First-principles data

* Co$_4$BC [I422, #97], NSP calculation: PBEsol lattice constant a 4.833 Å, lattice constant c 4.220 Å, density 8.711 g/cm³, mean distance to the nearest neighbour 2.080 Å
* CaHfO$_2$F$_2$ [R3m, #160]: LDA lattice constant a 3.657 Å, lattice constant c 18.04 Å, density 6.877 g/cm³, mean distance to the nearest neighbour 2.123 Å, shortest distance from O to its first shell of neighbours 1.948 Å, longest distance from O to its first shell of neighbours 2.663 Å
* K$_4$ZnP$_2$ [R$\bar{3}$m, #166], biaxially strained by -0.5% in the (0001) plane: PBE lattice constant a 5.629 Å, lattice constant c 26.31 Å, density 1.958 g/cm³, mean distance to the nearest neighbour 2.844 Å, shortest distance from Zn to its first shell of neighbours 2.224 Å, longest distance from Zn to its first shell of neighbours 2.224 Å [measured: unstrained K4ZnP2 (R-3m): a = 5.664, c = 26.101 Å (diffraction)]
* ZrS$_2$ [Pca2$_1$, #29], uniaxial [100] strain of +0.75%: PBEsol lattice constant a 6.424 Å, lattice constant b 5.997 Å, lattice constant c 6.069 Å, density 4.414 g/cm³, mean distance to the nearest neighbour 2.519 Å, shortest distance from Zr to its first shell of neighbours 2.476 Å [measured: unstrained ZrS2 (P-3m1): density 3.82 g/cm³ (pycnometry)]
* TiSi2O6 [C222], -2% uniaxial strain along [100]: PBEsol lattice constant a 5.051 Å, lattice constant b 9.458 Å, lattice constant c 5.883 Å, density 2.364 g/cm³, mean distance to the nearest neighbour 1.640 Å, shortest distance from Si to its first shell of neighbours 1.614 Å
* Ru$_2$CoCu [Pmmm, #47]: PBEsol (remark: doubtful) lattice constant a 2.565 Å, lattice constant b 3.672 Å, lattice constant c 5.133 Å, density 11.15 g/cm³, mean distance to the nearest neighbour 2.533 Å, shortest distance from Co to its first shell of neighbours 2.565 Å
* SnZnO$_2$ [Pm, #6], P = 4 GPa: r2SCAN+D3(BJ) lattice constant a 4.667 Å, lattice constant b 3.261 Å, lattice constant c 10.89 Å, density 6.508 g/cm³, mean distance to the nearest neighbour 2.045 Å, shortest distance from Zn to its first shell of neighbours 1.978 Å
* spinel MgRh$_2$O$_4$ [Fd$\bar{3}$m, #227]: PBEsol lattice constant a 8.524 Å, density 6.309 g/cm³, mean distance to the nearest neighbour 2.016 Å, shortest distance from O to its first shell of neighbours 2.006 Å, longest distance from O to its first shell of neighbours 2.043 Å [measured: a = 8.51 Å (spinel)]
* Hf$_3$Ti$_2$N$_5$ [R$\bar{3}$m, #166], uniaxial [0001] strain of +1%: PBEsol lattice constant a 3.107 Å, lattice constant c 38.10 Å, density 10.97 g/cm³, mean distance to the nearest neighbour 2.184 Å, shortest distance from N to its first shell of neighbours 2.156 Å, longest distance from N to its first shell of neighbours 2.243 Å
* HfSiC$_2$ [R3m, #160], P = 3 GPa: PBE lattice constant a 3.296 Å, lattice constant c 16.75 Å, density 7.290 g/cm³, mean distance to the nearest neighbour 1.967 Å, shortest distance from Si to its first shell of neighbours 1.887 Å, longest distance from Si to its first shell of neighbours 1.988 Å
* SnMgSTe [R3m], -1.5% biaxial strain in the (0001) plane: r2SCAN+rVV10 lattice constant a 4.038 Å, lattice constant c 21.38 Å, density 4.994 g/cm³, mean distance to the nearest neighbour 2.774 Å, shortest distance from Te to its first shell of neighbours 3.005 Å, longest distance from Te to its first shell of neighbours 3.143 Å
* Sr$_2$AsH [P4/mmm, #123], biaxially strained by -2% in the (001) plane: PBE lattice constant a 4.994 Å, lattice constant c 4.133 Å, density 4.046 g/cm³, mean distance to the nearest neighbour 2.683 Å, shortest distance from As to its first shell of neighbours 3.241 Å, longest distance from As to its first shell of neighbours 3.241 Å
* FeNi$_3$B$_2$ [Fmm2, #42], uniaxial [010] strain of +2%: PBEsol (remark: not the ground state) lattice constant a 4.140 Å, lattice constant b 7.171 Å, lattice constant c 6.964 Å, density 8.145 g/cm³, mean distance to the nearest neighbour 2.109 Å, shortest distance from B to its first shell of neighbours 2.070 Å
* L12 PtNi$_3$, P = 6 GPa: PBE lattice constant a 3.621 Å, density 12.98 g/cm³, mean distance to the nearest neighbour 2.561 Å, shortest distance from Pt to its first shell of neighbours 2.561 Å, longest distance from Pt to its first shell of neighbours 2.561 Å, change in volume -2.690 % [measured: PtNi3 (cP4, Pm-3m) at ambient pressure: a = 3.67 Å]
* Hf3ZrO8 [Pmm2], -1.2% biaxial strain in the (100) plane: PBE lattice constant a 3.632 Å, lattice constant b 7.108 Å, lattice constant c 5.179 Å, density 9.374 g/cm³, mean distance to the nearest neighbour 2.066 Å, shortest distance from Zr to its first shell of neighbours 2.068 Å
* CsRbTeI$_6$ [F$\bar{4}$3m, #216]: PBEsol lattice constant a 11.56 Å, density 4.757 g/cm³, mean distance to the nearest neighbour 3.187 Å, shortest distance from Te to its first shell of neighbours 2.930 Å, longest distance from Te to its first shell of neighbours 2.930 Å